Calculated properties

SevenNet-l3i5 (machine-learned potential) gives AlNiCu2 (Fm-3m) (under an applied pressure of 6 GPa) a cell volume per atom of 11.6 Å3/atom.

PET-OMat-S (machine-learned potential) predicts that AlBNP (P3m1) (-3% biaxial strain in the (0001) plane, other dimensions held) has an E(ε) − E(0) of 28.66 meV per atom and an avg. in-plane stress (+ = tension) of -14.01 GPa.

GW (G0W0@PBE) predicts that ordered Ga0.5Sc0.5N (P3m1) (lattice parameters set to GaAlN2 values) has a theoretical band gap of 4.11 eV.

RPBE predicts that NbNO (I4_1md) (under an applied pressure of 4 GPa) has an electron effective mass of 0.38 mₑ.

DFT-PBEsol predicts that ZrMoRu2N2 (P4mm) (at 8 GPa) has a density of states within about 0.2 eV of the Fermi energy of 0.757 states/eV per atom.

DFT (LDA) predicts that tantalum(V) oxide (Cmmm) (+2% [010] uniaxial strain, lateral dimensions fixed) has an E(ε) − E(0) of 7.022 meV per atom and a longitudinal stress in uniaxial tension (+) or compression (−) of 7.909 GPa.

AM05 predicts that tetragonal PdO (P42/mmc) has a lowest zone-centre optic mode frequency (negative when imaginary) of 154.3 cm-1.

DFT-r2SCAN predicts that CoPtO2 delafossite (remark: doubtful) has a density of states within about 0.2 eV of the Fermi energy of 0.111 states/eV per atom.

DFT-r2SCAN gives Cd5MgS6 (P31m) (ε_[0001] = +2%, uniaxial) an electron effective mass of 0.18 mₑ.

DFT (LDA) predicts that NbHfPb2O6 (P4/mmm) has a density of states within about 0.2 eV of the Fermi energy of 0.444 states/eV per atom.

PW91 gives ordered Ga0.75Al0.25P (Pmm2) (+2.25% [100]/[010] shear strain) an E(ε) − E(0) of 1.150 meV per atom and a σ_shear of 0.774 GPa.

PBE+D3(BJ) predicts that Hf2SSe2Te (P3m1) (+1.2% biaxial strain parallel to (0001)) has a lattice strain Δd/d0 of the (0001) planes of -0.600 %.

DFT-PBE predicts that Ni3IrSi2 (P-3m1) has a cell volume per atom of 11.7 Å3/atom.

PW91 predicts that NiRuSi4 (R-3m) (under an applied pressure of 3 GPa) has a theoretical band gap of 0.00 eV.

DFT-r2SCAN gives ordered Sn0.5Ge0.5S (Pmn2_1) (remark: doubtful: it includes the strain energy of another functional's geometry) a formation energy of -0.37 eV atom⁻¹.

SCAN predicts that zinc-blende indium(III) arsenide (F-43m) has a cell volume per atom of 28.1 Å3/atom. In the lab, InAs (F-43m) shows a volume of 27.79 Å³/atom (diffraction).

PET-OMAD-S (machine-learned potential) predicts that ordered PbS0.6Se0.4 (R-3m) (+4.5% biaxial strain parallel to (0001)) has a cell volume per atom of 27.5 Å3/atom.

vdW-DF-cx predicts that perovskite AlTi3N (+3% [110] uniaxial strain, lateral dimensions fixed) has a theoretical band gap of 0.00 eV.

PET-OMAD-S (machine-learned potential) gives SnAgAu2 (P-6m2) (-2% biaxial strain parallel to (0001)) a cell volume per atom of 20.8 Å3/atom.

HSE06@PBE predicts that cubic antiperovskite Sr3NP has a theoretical Eg (direct) of 1.510 eV.

DFT (LDA) gives Mo2SeTe3 (P3m1) (+2.4% biaxial strain in the (0001) plane) (remark: doubtful: the gap is so narrow that the bands may be inverted) an electron effective mass of 0.78 mₑ.

MS2 predicts that a 2D sheet of MoW2S4Se2 (+4% in-plane biaxial strain) has a theoretical band gap of 1.01 eV.

MACE-MPA-0 (machine-learned potential) gives GaInAl2O6 (P-6m2) a formation energy of -2.15 eV atom⁻¹.

GLLB-SC predicts that barium titanium oxide (Pm) (+1.5% equibiaxial strain in (001), other strain components zero) has a theoretical band gap of 3.77 eV. Measurements on unstrained BaTiO3 (P4mm) find a band gap of 3.3 eV.